Computed values

- MgBi2O4 (space group C2/m), pressurized to 1.5 GPa: r2SCAN0+SOC computed direct gap Eg,dir 4.314 eV
- Mn2Fe3Pd2 (space group I4mm): PET-OMat-S (machine-learned potential) elastic modulus C44 88.78 GPa, VRH Poisson's ratio 0.334, longitudinal sound speed in the polycrystalline material 4.775 km/s, polycrystalline transverse sound velocity 2.386 km/s, ΘD (elastic) 340.9 K
- O (space group P42/mnm), at 3 GPa: r2SCAN+D3(BJ) max. atomic spin moment ms 0.657 Bohr magnetons
- La3SnO2 (space group I4/mmm): PBEsol computed electronic band gap 0.00 eV
- GaCuS2 (space group R-3m): B1WC computed electronic band gap 1.60 eV; vs measured: GaCuS2 (chalcopyrite, I-42d): band gap 2.4 eV
- Hf2Pt2GaBi (space group Pmm2): HSE06 computed electronic band gap 1.00 eV
- Ti5NbIr6 (space group Immm): r2SCAN+SOC formation energy from the elements -0.92 eV per atom
- TiAu4 (space group I4/m): HISS computed electronic band gap 0.00 eV
- La2TaN3O (space group Immm): PBEsol lowest q = 0 optical phonon frequency ν_opt (minus sign if imaginary) -293.5 cm⁻¹
- Pt2Cu4Al (space group C2/m): LDA density of states within about 0.2 eV of the Fermi energy 0.340 states/eV per atom
- AgNi2VS4 (space group P-42m): PBEsol spin polarization near the Fermi level -45.44 %, max. atomic spin moment ms 0.495 Bohr magnetons, magnetocrystalline anisotropy energy (positive for an easy axis) 0.026 meV per atom, magnetocrystalline anisotropy energy density (positive for an easy axis) 0.214 MJ/m³, M_orb for the most magnetic atomic species 0.054 Bohr magnetons
- Ga7AlSe8 (space group P3m1): HSE06+D3(BJ) formation energy from the elements -0.69 eV per atom
- Cu4TiPbS4Se2 (space group Cm): r²SCAN cell volume per atom 20.8 Å^3/atom
- Mn2PdNiSb2 (space group R3m), ε_biax = +2% in the (0001) plane, all other strains zero: r²SCAN magnetic moment per atom 1.38 Bohr magnetons per atom
- FeRh2Ag (space group P4/mmm): PBEsol+DMFT (remark: not the ground state) largest persistent d-electron local moment in the paramagnet 1.898 Bohr magnetons, instantaneous d-shell moment (maximum over sites) 2.461 Bohr magnetons
- β-GaSe, uniaxial strain ε = +0.5% along [0001]: B3LYP computed electronic band gap 2.22 eV; vs measured: unstrained GaSe (P63/mmc): band gap 2.0 eV